| compound | space group | method | volume [Å³/atom] | observed |
|---|---|---|---|---|
| ZrBrCl | P4/nmm | LDA | 21.3 | - |
| Ge3SSe2 | Immm | PBE | 21.8 | - |
| BaAu5 | P6/mmm | r2SCAN+D3(BJ) | 22.2 | volume 21.23 Å³/atom (diffraction) |
| L12 Pt3Zn | Pm-3m | r2SCAN | 14.8 | volume 14.75 Å³/atom (diffraction) |